formula; space group; case; experiment; theory; result
BaCaCo₂Si₂; Pmma; -; -; r2SCAN meta-GGA; magnetization M 0.0 μ_B/atom
LiCdAl3As4; P-43m; (110) surface; -; r2SCAN meta-GGA; surface formation energy 0.7 J/m2
As₂CdHfPt₂; I-42d; -; -; HSE06 hybrid DFT; theoretical bandgap 0.0 eV
AlLiSb₂Se₂Sr₃; P2/m; -; -; DD-r2SCANH with spin-orbit coupling; theoretical bandgap 1.4 eV
Ba₄SrH₄(CN₂)₃; P4/mbm; -; -; r2SCAN meta-GGA; theoretical bandgap 2.7 eV
CrGeTe₂; P4/mmm; -; -; r2SCAN+rVV10; compression modulus 61 GPa
Ca₃O₅Si; I4/m; -; Ca3O5Si (phase not stated): formation enthalpy -2929.2 kJ/mol (single crystal, 298 K); r2SCAN meta-GGA; ΔE_f -3.2 eV per atom
GeMoSc; P4/nmm; -; -; r2SCAN meta-GGA; V/N 18 Å³/atom
BiK₃O; C2/m; -; -; r2SCAN+rVV10; magnetization M 0.0 μ_B/atom
Cu₄Mo₅O₁₇ (100) surface; P-1; -; -; r2SCAN meta-GGA; ionization potential 5.8 eV
Cd₁₄Mg₂S₁₅Te; P4/mmm; -; -; r2SCAN meta-GGA; "calculated density 5.64 g/cc; energy relative to competing phases 103 meV per atom; cohesive energy 2.83 eV per atom"
Cs16W7O29; Pm; -; -; r2SCAN meta-GGA; ΔE_f -2.3 eV per atom
As₂Ba₆Cd₂S₅; R-3m; -; -; r2SCAN+rVV10; "shear modulus μ 28 GPa; modulus of elasticity in tension 70 GPa"
BLaO₃; R-3c; -; BLaO3 (Pnma): volume 12.52 Å³/atom (diffraction); r2SCAN+rVV10; V/N 14 Å³/atom
Fe₃Hg₂Th; P6/mmm; -; -; r2SCAN meta-GGA; "maximum magnetic moment on an individual atom 2.89 Bohr magnetons; volume magnetization μ_0M 0.00 T; absolute value of the spin polarization at E_F 0.00 %; ferromagnetic stabilization energy relative to the lowest competing magnetic order -18 meV per magnetic atom"
AlN₃Sr₃; P6₃/m; -; -; r2SCAN+rVV10; magnetization M 0.0 μ_B/atom
pyrochlore Hf₂La₂O₇; -; -; -; HSE06 hybrid DFT; ΔE_f -3.7 eV per atom
Hf6Ge4Si4SbTe; Pmm2; -; -; r2SCAN meta-GGA; "calculated density 9.70 g/cc; energy relative to competing phases 39 meV per atom; cohesive energy 5.45 eV per atom; electronic density of states at the Fermi level N(E_F) 0.26 per eV per atom"
Ba₂Bi₃In₂; C2/m; -; -; r2SCAN+rVV10; ΔE_f -0.7 eV per atom
Ge₈Ni₈Th₃; I4/mmm; -; -; r2SCAN meta-GGA; "calculated density 9.64 g/cc; energy relative to competing phases 66 meV per atom; cohesive energy 5.10 eV per atom; electronic density of states at the Fermi level N(E_F) 0.49 per eV per atom"
AcLiMo₆S₂Se₆; P1; -; -; r2SCAN+rVV10; V/N 20 Å³/atom
Au₃Hf₄Na₅O₁₂; C2/m; -; -; r2SCAN meta-GGA; compression modulus 95 GPa
FLa₂LuMgO₉Si₂; P1; -; -; r2SCAN meta-GGA; magnetization M 0.0 μ_B/atom
CuO₄₈ReSr₂₃W₇; P1; -; -; r2SCAN with spin-orbit coupling; bandgap computed using r2SCAN with SOC 0.91 eV